Formula, Space group, Case, Method, Remark, Result, expt.
monoclinic Al2TaNbO8, No. 8, "neutral vacant aluminum site (site 1 of 2), simulation box of 36 atoms", DFT-HSE06, -, calculated widest DOS gap near the Fermi level E_F 2.808 eV; calculated occupied-unoccupied gap 1.882 eV; net magnetic moment of the simulation cell (spin only) 3 Bohr magnetons; largest local magnetic moment (spin contribution) 0.765 Bohr magnetons, -
Tl2ZrS3, P21/m, "Ti substituting for Zr, 1 in 4", DFT-HSE06, -, calculated widest DOS gap near the Fermi level E_F 1.263 eV; calculated occupied-unoccupied gap 1.263 eV, -
GeSi4, I41/amd, -, DFT-HSE06, -, calculated widest DOS gap near the Fermi level E_F 1.039 eV; calculated occupied-unoccupied gap 1.039 eV, "Si0.8Ge0.2 (alloy, amorphous): optical gap 1.62 eV (film, hydrogenated (a-Si1-xGex:H), glow discharge)"
trigonal CaCu2S2, No. 164, "arsenic on the sulfur site, 1/18 substitution", DFT-PBEsol, -, calculated widest DOS gap near the Fermi level E_F 1.056 eV; calculated occupied-unoccupied gap 0.000 eV, -
rhombohedral Na2AgTlF6, No. 146, "neutral vacant sodium site (site 2 of 2), simulation box of 30 atoms", PBEsol+D3, -, calculated widest DOS gap near the Fermi level E_F 1.560 eV; calculated occupied-unoccupied gap 0.000 eV, -
CaFeOSe, P21, "neutral Se vacancy, 32-atom cell", AM05, doubtful, calculated widest DOS gap near the Fermi level E_F 0.305 eV, "undoped CaFeOSe (orthorhombic layered, corner-shared FeSe2O2 tetrahedra, Pnma): band gap 1.83 eV (single crystal, 300 K, single-crystal optical absorption)"
cubic Ni2GeO4, No. 227, -, evGW0@r2SCAN, -, calculated widest DOS gap near the Fermi level E_F 3.814 eV; calculated occupied-unoccupied gap 3.814 eV, -
orthorhombic PbCd3SeTe3, No. 25, -, DD-r2SCANH, -, calculated widest DOS gap near the Fermi level E_F 2.026 eV; calculated occupied-unoccupied gap 2.026 eV, -
monoclinic In3AlN4, No. 6, "boron on the aluminum site (site 1 of 2), 1/4 substitution", DFT-HSE06, -, calculated widest DOS gap near the Fermi level E_F 1.275 eV; calculated occupied-unoccupied gap 1.275 eV, -
hexagonal LaH3O3, -, -, PBEsol+D3(BJ), -, calculated widest DOS gap near the Fermi level E_F 3.609 eV; calculated occupied-unoccupied gap 3.609 eV, -
ZnCdTe2, R3m, "In substituting for Zn, 1 in 7", vdW-DF-cx, -, calculated widest DOS gap near the Fermi level E_F 0.524 eV; calculated occupied-unoccupied gap 0.000 eV, -
clinopyroxene MgGeO3, C2/c, "Mo substituting for Ge, 1 in 8", DFT-HSE06, -, calculated widest DOS gap near the Fermi level E_F 2.071 eV; calculated occupied-unoccupied gap 2.046 eV; net magnetic moment of the simulation cell (spin only) 2 Bohr magnetons, "undoped MgGeO3 (Pbca): optical gap 5.68 eV (polycrystal, 295 K, diffuse reflectance)"
Sb6S4Te5, -, two-dimensional (2D) nanosheet, MS0, -, calculated widest DOS gap near the Fermi level E_F 0.821 eV; calculated occupied-unoccupied gap 0.821 eV, -
trigonal ScGaAlN3, No. 156, "titanium on the scandium site, 1/4 substitution", B3LYP, "doubtful: a hybrid seldom loses a moment, so this one has probably kept a false state from its start", calculated widest DOS gap near the Fermi level E_F 1.727 eV; calculated occupied-unoccupied gap 0.000 eV; net magnetic moment of the simulation cell (spin only) 0.000 Bohr magnetons; largest local magnetic moment (spin contribution) 0.000 Bohr magnetons, -
monoclinic K2TiS3, No. 15, "neutral vacant sulfur site (6-fold site), simulation box of 24 atoms", OFR2, -, calculated widest DOS gap near the Fermi level E_F 1.650 eV; calculated occupied-unoccupied gap 0.377 eV, -
monoclinic CaV2O6, No. 15, "tin on the vanadium site, 1/8 substitution", DD-RSH-CAM, -, calculated widest DOS gap near the Fermi level E_F 5.785 eV; calculated occupied-unoccupied gap 5.785 eV; net magnetic moment of the simulation cell (spin only) 1 Bohr magnetons; largest local magnetic moment (spin contribution) 0.886 Bohr magnetons, -
UCaO4, R-3m, "neutral U vacancy, 24-atom cell", optB86b-vdW+U, -, calculated widest DOS gap near the Fermi level E_F 1.827 eV; calculated occupied-unoccupied gap 0.000 eV, -
CsNa2CuS2, I4mm, "neutral S vacancy (site 2 of 2), 30-atom cell", DFT-HSE06, -, calculated widest DOS gap near the Fermi level E_F 2.322 eV; calculated occupied-unoccupied gap 2.322 eV, -
rhombohedral MgCd6SeTe6, No. 160, "neutral vacant cadmium site (site 4 of 6), simulation box of 42 atoms", DFT-HSE06, -, calculated widest DOS gap near the Fermi level E_F 1.179 eV; calculated occupied-unoccupied gap 0.000 eV, -
monoclinic WMoSSe3, No. 10, "arsenic on the selenium site (site 3 of 3), 1/12 substitution", DFT (LDA), -, calculated widest DOS gap near the Fermi level E_F 0.622 eV; calculated occupied-unoccupied gap 0.000 eV, -
cubic Ba2InTaO6, No. 225, "scandium on the barium site, 1/8 substitution", DD-PBE0, -, calculated widest DOS gap near the Fermi level E_F 4.445 eV; calculated occupied-unoccupied gap 1.614 eV; net magnetic moment of the simulation cell (spin only) 1 Bohr magnetons; largest local magnetic moment (spin contribution) 0.433 Bohr magnetons, -
tetragonal Mg2GeSe4, No. 121, -, DFT-HSE06, -, calculated widest DOS gap near the Fermi level E_F 3.074 eV; calculated occupied-unoccupied gap 3.074 eV, "Mg2GeSe4 (orthorhombic, Pnma): band gap 2.02 eV (single crystal)"
rhombohedral RbSnCl3, No. 148, -, DFT-HSE06, -, calculated widest DOS gap near the Fermi level E_F 4.615 eV; calculated occupied-unoccupied gap 4.615 eV, -
monoclinic Ca2ScBiO6, No. 14, -, optB86b-vdW, -, calculated widest DOS gap near the Fermi level E_F 2.222 eV; calculated occupied-unoccupied gap 2.222 eV, -